Calculated properties

## cubic perovskite CsSnCl3
HSE06 results
calculated bandgap energy: 1.4 eV
experiment: band gap = 2.83 eV (cubic perovskite, powder, 300 K, UV-visible diffuse reflectance)

## Rb2In2(Te4O10)(TeO3)2 (P-1)
r2SCANh results
calculated bandgap energy: 4.3 eV

## CuP2 (P21/c), at the r2SCAN geometry
r2SCAN0 results
calculated bandgap energy: 2.3 eV
experiment: band gap = 1.51 eV (optical absorption edge at room temperature)

## Hg3AsS4Cl (P63mc), on the r2SCAN structure
LC-ωPBE results
calculated bandgap energy: 7.2 eV
experiment: band gap = 2.41 eV (optical absorption)